Calculated properties

- Mg₂Si₃ (Pnnm, no. 58): PET-OMAD-S (machine-learned potential) (remark: without LO-TO splitting) top optical phonon 410 cm⁻¹
- CdNa₂STe (P3m1, no. 156): BEEF-vdW volume 27.3 Å³ per atom
- VNbLi₂Se₄ (P6̄m2, no. 187): PET-OMat-S (machine-learned potential) lowest optical phonon at the zone centre (negative if imaginary) 43.98 cm⁻¹
- SrNi2O6 (P-31m), on the lattice of SrPt2O6: DFT-PBEsol bulk modulus 46 GPa
- NbTiSr₂O₆ (I4/m, no. 87): vdW-DF2 computed band gap 0.00 eV
- CsAsCl₆ (F4̄3m, no. 216): PET-OMat-S (machine-learned potential) bulk modulus 5 GPa
- Mn₃SrO₄ (Cmmm, no. 65): MACE-MPA-0 (machine-learned potential) volume 15.4 Å³ per atom
- NpNa₄O₅ (I4/m, no. 87): DFT-PBEsol elastic constant C44 43.34 GPa, largest spin moment on one atom 0.921 μB, Poisson's ratio (Hill average) 0.223, longitudinal speed of sound in a polycrystal 4.283 km/s, transverse speed of sound in a polycrystal 2.558 km/s, elastic Debye temperature 358.5 K
- SiCl₃ (R3̄, no. 148), pressurized to 1.5 GPa: HSE06+D3 volume 26.6 Å³ per atom
- V₅TaC₄ (P4/m, no. 83): AM05 (remark: doubtful: it includes the strain energy of another functional's geometry) energy of formation -0.33 eV per atom
- SnMnTlKI₆ (R3, no. 146), fixed TlAgMnSnI₆ cell: LAK net moment 0.50 μB per atom
- Ni2CuSn (Pmmn): WC (remark: doubtful: it includes the strain energy of another functional's geometry) energy relative to the Fm-3m structure -11.27 meV/atom
- GeSe (Pmma, no. 51): r2SCAN+rVV10 energy of formation -0.18 eV per atom [observed: GeSe (Pnma): formation enthalpy -50.3 kJ/mol (298.15 K, fluorine combustion calorimetry)]
- NbZrC₂ (P4/mmm, no. 123): DFT-r2SCAN density of states within about 0.2 eV of the Fermi level 0.298 states/eV per atom, mean Fermi velocity 7.152 10⁵ m/s
- PtMn₃ (Pm3̄n, no. 223): DFT-HSE06 density of states within about 0.2 eV of the Fermi level 0.461 states/eV per atom, spin polarisation near the Fermi level -44.10 %, largest spin moment on one atom 4.099 μB [observed: PtMn3 (Pm-3m): ordered moment 3 μB (for Mn, 77 K, neutron powder diffraction)]
- Co₆Nb₇ μ phase, ε_[11̄00] = +2%, uniaxial: DFT (LDA) density of states within about 0.4 eV of the Fermi level 1.106 states/eV per atom
- Y₂Bi₂Te₃S₃ (Pm, no. 6): HSE06+D3 computed smallest direct gap 1.215 eV
- Te2O2SeS (Pm), -2% biaxial strain in the (001) plane: CAM-B3LYP computed band gap 5.12 eV
- PtCo₂Mo (I4/mmm, no. 139), pressurized to 5 GPa: DFT-PBEsol volume 12.4 Å³ per atom
- AlZnSc₂ (P4/mmm, no. 123): MACE-MPA-0 (machine-learned potential) shear modulus (Hill average) 44.39 GPa, Young's modulus (Hill average) 109.6 GPa, Poisson's ratio (Hill average) 0.235, longitudinal speed of sound in a polycrystal 5.687 km/s, transverse speed of sound in a polycrystal 3.348 km/s, elastic Debye temperature 413.2 K
- Cd₄SSe₃ (Pmm2, no. 25), fixed Hg₄SSe₃ cell: DFT (LDA) (remark: doubtful: the gap is so narrow that the bands may be inverted) mean electron mass 0.04 electron masses
- Mn₃Ge (P6₃/mmc, no. 194), ε_[11̄00] = +1.6%, uniaxial: DFT-PBEsol lattice constant a 5.137 Å, lattice constant c 4.096 Å, density 8.526 g/cm³, mean distance to the nearest neighbour 2.469 Å, shortest distance from Mn to its first shell of neighbours 2.434 Å, longest distance from Mn to its first shell of neighbours 2.655 Å [observed: unstrained Mn3Ge (hexagonal DO19, P63/mmc): a = 5.36, c = 4.32 Å]
- W₅AlTa₄ (P4/mmm, no. 123), +1.2% biaxial strain parallel to (100): DFT-PBEsol density of states within about 0.2 eV of the Fermi level 0.758 states/eV per atom, energy relative to the unstrained cell 5.455 meV/atom, mean in-plane stress, positive in tension 4.273 GPa
- Na2MnSnS4 (I-4), on the lattice of Na2MnSnSe4: DD-PBE0 largest spin moment on one atom 4.404 μB, median energy of the optical transitions 6.747 eV